Computed values

At the mBEEF level, SnSi6C (space group P3m1) (at a pressure of 15 GPa) shows a calculated bandgap energy of 0.0 eV.
According to HSE06 hybrid DFT, Sn2Pb3S2Se3 (space group R3m) (-1.5% biaxial (11-20) strain at constant perpendicular cell length) (remark: doubtful: the gap is so narrow that the bands may be crossed or inverted) has a calculated bandgap energy of 0.1 eV.
At the CAM-B3LYP level, CuBaP (space group P-6m2) shows a calculated bandgap energy of 3.3 eV.
At the HSE06 hybrid DFT level, Al2ZnAgCa (space group Imm2) (lattice parameters set to SrAgZnAl2 values) shows a calculated bandgap energy of 0.0 eV.
According to MS-B86bl, MoWFe6Si4 (space group I4/mmm) has a calculated bandgap energy of 0.0 eV.
At the ωB97X level, wolframite-type ScNbO4 (space group P2/c) shows a calculated bandgap energy of 10.3 eV. In the lab, ScNbO4 (P2/c) shows a band gap of 4.8 eV (monoclinic wolframite-type, powder, UV-vis diffuse reflectance).
At the HSE06 hybrid DFT level, Ag3Al5 (space group Cmm2) shows a calculated bandgap energy of 0.0 eV.
At the r2SCAN meta-GGA level, SnCu2SSe2 (space group Cmc21) shows a calculated bandgap energy of 0.0 eV.
According to DFT (PBEsol), Ga5PAs4 (space group I-4m2) (-0.8% (001) biaxial strain) has a calculated bandgap energy of 0.7 eV. Measurements on GaP0.2As0.8 (alloy, F-43m) find a band gap of 1.67 eV (polycrystal, 1e+17 carriers per cm³, 300 K, direct, electroreflectance).
According to DD-r²SCANH, SrO2 (space group Cmcm) has a calculated bandgap energy of 6.4 eV.
According to DFT-LDA, AgBa2TlI6 (space group R3) (on the lattice of KBa2TlI6) has a calculated bandgap energy of 2.7 eV.
At the evGW0@r²SCAN level, Zn2CdSTe2 (space group Imm2) shows a calculated bandgap energy of 1.9 eV.
According to PBEsol0+SOC, BeZn4Te5 (space group I-4m2) has a calculated bandgap energy of 2.8 eV.
According to HSE06 hybrid DFT, AcRbSe2 (space group P63/mmc) has a calculated bandgap energy of 3.3 eV.
At the DD-r²SCANH+SOC level, Al3GaBAs5 (space group R3m) (-0.75% (0001) biaxial strain) shows a calculated bandgap energy of 0.9 eV.
According to HISS, NbHfC2 (space group P-6m2) has a calculated bandgap energy of 0.0 eV.
At the HSE06 hybrid DFT level, W3Nb2Ta (space group Amm2) shows a calculated bandgap energy of 0.0 eV.
At the HSE12 level, RhCuAl (space group P-3m1) shows a calculated bandgap energy of 0.0 eV.
According to HSE12s+SOC, RhAg2CsF6 (space group R-3) has a calculated bandgap energy of 4.5 eV.
According to HSE06 hybrid DFT, Sc2MgGeO6 (space group P-3m1) (+1.6% (0001) biaxial strain) has a calculated bandgap energy of 0.6 eV.
According to DFT-LDA, Ti3ZnCu2Ga6 (space group C2/m) has a calculated bandgap energy of 0.0 eV.
At the r²SCAN0 level, Rb2TeO4 (space group I4/mmm) shows a calculated bandgap energy of 3.9 eV.
According to HISS+SOC, HfCu2Sr2Se5 (space group C2/m) has a calculated bandgap energy of 1.0 eV.
According to HSE06 hybrid DFT, In6TiHfSc4 (space group I4/mmm) (+1.5% (001) biaxial strain) has a calculated bandgap energy of 0.0 eV.
At the DD-r²SCANH level, HgPb4S2Se3 (space group R3m) shows a calculated bandgap energy of 1.5 eV.
According to HSE06 hybrid DFT, Ga2PdAgTi2 (space group P-6m2) (at a pressure of 12 GPa) has a calculated bandgap energy of 0.0 eV.
At the r²SCAN+D3(BJ) level, MgSiO3 (space group Ibam) shows a calculated bandgap energy of 5.0 eV. Experimentally, MgSiO3 (enstatite, Pbca) has a band gap of 8.8 eV (300 K, normal-incidence specular reflectance).
According to HSE06 hybrid DFT, AlGa4As5 (space group I-4) has a calculated bandgap energy of 1.7 eV. In the lab, Al0.2Ga0.8As (alloy, F-43m) shows a band gap of 1.76 eV (film, low temperature, -400 mV bias, photocurrent onset).
At the rSCAN level, Zr2VRh (space group P4/mmm) (on the lattice of Ta2VRh) shows a calculated bandgap energy of 0.0 eV.
At the HSE12s level, TiTaSb (space group P4/nmm) (lattice parameters set to HfTiSb values) shows a calculated bandgap energy of 0.0 eV.
At the HSE06 hybrid DFT level, Cu3Ta (space group P4/mmm) (lattice parameters set to FeCu3 values) shows a calculated bandgap energy of 0.0 eV.
According to HSE06 hybrid DFT, HgSnSe (space group Cmme) (+1% biaxial strain in the (001) plane) has a calculated bandgap energy of 0.0 eV.